First-principles data

With HSE06 hybrid DFT, we obtain for the (1 0 0) facet of cesium cadmium arsenide CsCdAs in P4/nmm, No. 129 (6.9 Å slab) an average nearest-neighbor distance ⟨dNN⟩ of 3.017 Å, a distance between the top and bottom atomic planes of the slab of 5.252 Å and a closest atom–atom distance of 2.623 Å.
With SCAN+rVV10, we obtain for a neutral Rh-on-Ti antisite in TiRhP in P31m (27-atom cell, from the pure elements) (remark: doubtful: it includes the strain energy of another functional's geometry) a formation enthalpy of 2.00 eV.
With rev-vdW-DF2, we obtain for a (010) film of SrYAuSe3 (about 8 Å thick (on the ordered crystal's own axes), with S for the outermost Se) a theoretical bandgap of 1.93 eV.
Calculations on the (0 1 0) facet of yttrium silver silicide Y3Ag2Si4 in C2/m, No. 12 (8.4 Å slab) with r2SCAN meta-GGA yield an electronic DOS in a window of about ±0.2 eV centered on the Fermi energy of 0.307 states/eV per atom.
Calculations on a neutral Ba vacancy (9-fold site) in Ba2As in Pnma (24-atom cell) with mTASK yield an electronic DOS in a window of about ±0.4 eV centered on the Fermi energy of 0.434 states/eV per atom.
Calculations on the N_O defect (site 1 of 3) in magnesium lanthanum hafnium oxide MgLa2HfO6 in P21/c, No. 14 (site fraction 1/24) with r2SCAN+rVV10 yield a theoretical widest DOS gap near the Fermi level EF of 3.084 eV and a theoretical energy gap between occupied and unoccupied states of 1.311 eV.
With r2SCAN+rVV10, we obtain for the Ni_Fe defect in FeCaSbO5 in C2/c, No. 15 (site fraction 1/4) a ΔE_sub of 2.08 eV.
Calculations on Pt2SnBi in P-6m2 with r2SCAN-L yield an electronic DOS in a window of about ±0.2 eV centered on the Fermi energy of 0.405 states/eV per atom and an average band velocity magnitude at EF of 8.493 10⁵ m/s.
With HISS, we obtain for the (010) surface of Ti3VC2N2 in Cm (5.9 Å film) a theoretical bandgap of 0.00 eV.
Calculations on the Co_Ge defect in rutile germanium oxide (site fraction 1/16) with HSE06 hybrid DFT yield a theoretical widest DOS gap near the Fermi level EF of 1.821 eV, a theoretical energy gap between occupied and unoccupied states of 1.821 eV, a total spin moment ms of the cell of 3 Bohr magnetons and a max. atomic spin moment ms of 2.426 Bohr magnetons. Measurements on undoped GeO2 (rutile, P42/mnm) find a band gap of 4.6 eV (single crystal, spectroscopic ellipsometry).
With SG4, we obtain for the Va_S[0] defect in Cs3PS3 in R3m, No. 160 (cell size N_atoms = 28) a theoretical energy gap between occupied and unoccupied states of 1.135 eV.
With EAM (force field), we obtain for the (11-20) surface of ZrAgAl in P63/mmc (4.5 Å film) a surface energy per unit area of 1.07 J/m2.
With vdW-DF3-opt1, we obtain for the (001) surface of Ti2V3C4 in C2/m (12.7 Å film) (remark: doubtful: it includes the strain energy of another functional's geometry) a surface energy per unit area of 2.55 J/m2.
Calculations on the Sc_Nb defect in niobium(II) sulfide in P-3m1, No. 164 (site fraction 1/18) with DFT (PBEsol) yield an a-axis lattice constant of 3.257 Å, a cell length c of 6.612 Å, an average distance from the impurity site to the 6 nearest atoms of 2.509 Å and a change in cell volume per atom of 0.560 %.
With r2SCAN meta-GGA, we obtain for Rh5Sn intermetallic in Cmmm, No. 65 a formation energy from the elements of -0.16 eV per atom.
Calculations on the Ga_Ge defect (next to 2 Ni and 1 Pt) in zirconium platinum nickel germanide Zr2PtNiGe4 in Pm, No. 6 (site fraction 1/16) with HSE12s yield an electronic DOS in a window of about ±0.4 eV centered on the Fermi energy of 0.314 states/eV per atom.
Calculations on RuCo2Ag intermetallic in P3m1, No. 156 with mBEEF yield a theoretical bandgap of 0.00 eV.
With r2SCAN+SOC, we obtain for the (0 0 1) facet of Sc3SeS2 in Immm, No. 71 (22.2 Å slab) a surface energy per unit area of 1.29 J/m2.
With DFT (PBEsol), we obtain for a neutral Zr vacancy (3-fold site) in Zr4GaC3 in P63/mmc (48-atom cell) an electronic DOS in a window of about ±0.4 eV centered on the Fermi energy of 0.290 states/eV per atom.
With HSE06 hybrid DFT, we obtain for the (11-20) facet of Zn4HgSeTe4 in R3m, No. 160 (6.4 Å slab) an average nearest-neighbor distance ⟨dNN⟩ of 2.575 Å, a distance between the top and bottom atomic planes of the slab of 5.087 Å and a closest atom–atom distance of 2.397 Å.
Calculations on a sheet of YHBrI in P63mc (4 layers) with HSE06+D3 yield a theoretical bandgap of 3.77 eV.
Calculations on Cu substituting for Zn in MgHg2Zn2Se5 in I-4m2 (1 in 10) with r2SCAN meta-GGA yield a total spin moment ms of the cell of 0.984 Bohr magnetons and a max. atomic spin moment ms of 0.306 Bohr magnetons.
Calculations on the Bi_Se defect (site 2 of 3) in Hf2Se3Te in Pm, No. 6 (site fraction 1/12) with DFT-LDA (remark: doubtful: it includes the strain energy of another functional's geometry) yield a ΔE_sub of 2.56 eV.
Calculations on MgY2Zn2Cd2 in C2/m with r2SCAN meta-GGA yield an electronic DOS in a window of about ±0.4 eV centered on the Fermi energy of 0.550 states/eV per atom, a G_Hill of 28.08 GPa, a Hill-averaged Young's modulus of 73.48 GPa, a formation energy referenced to the C2/m phases of MgY2Zn4 and MgY2Cd4 of -0.817 meV atom⁻¹, a polycrystalline Poisson's ratio ν (Hill average) of 0.308 and a longitudinal wave velocity of the polycrystalline aggregate of 4.110 km/s.
With BEEF-vdW, we obtain for CaLa4Ag5 in P4/mmm (remark: doubtful: it includes the strain energy of another functional's geometry) a formation energy from the elements of -0.28 eV per atom.
Calculations on the (100) surface of Mg4AgCu in I422 (16.2 Å film) with HSE06 hybrid DFT yield a theoretical bandgap of 0.00 eV.
With mBEEF, we obtain for Ag3TeS3 in P21/m, No. 11 an electronic DOS in a window of about ±0.4 eV centered on the Fermi energy of 0.210 states/eV per atom.
Calculations on the (100) surface of Cs4RhO4 in I4/m (12.9 Å film) with r2SCAN+D3(BJ) (remark: not the ground state) yield a magnetic moment per atom of 0.33 μB/atom.
With vdW-DF-C09, we obtain for the hafnium zirconium molybdenum oxide HfZrMoO6 in Cm, No. 8 (remark: doubtful: it includes the strain energy of another functional's geometry) a formation energy referenced to the C2/m phases of Zr2MoO6 and Hf2MoO6 of -0.042 meV atom⁻¹.
With mBEEF, we obtain for the Al_Sb defect in scandium tin antimonide Sc10Sn3Sb3 in P31m, No. 157 (site fraction 1/9) an electronic DOS in a window of about ±0.4 eV centered on the Fermi energy of 0.741 states/eV per atom.
With r2SCAN meta-GGA, we obtain for the Mo_W defect (site 1 of 3) in ditungsten trinitride in Cm, No. 8 (site fraction 1/12) a ΔE_sub of -0.06 eV.
Calculations on the H_i[0] defect in NiSrTeO6 in P312, No. 149 (27-atom cell, μi = μi(pure element)) with optB86b-vdW (remark: doubtful: it includes the strain energy of another functional's geometry) yield a formation enthalpy of -0.48 eV.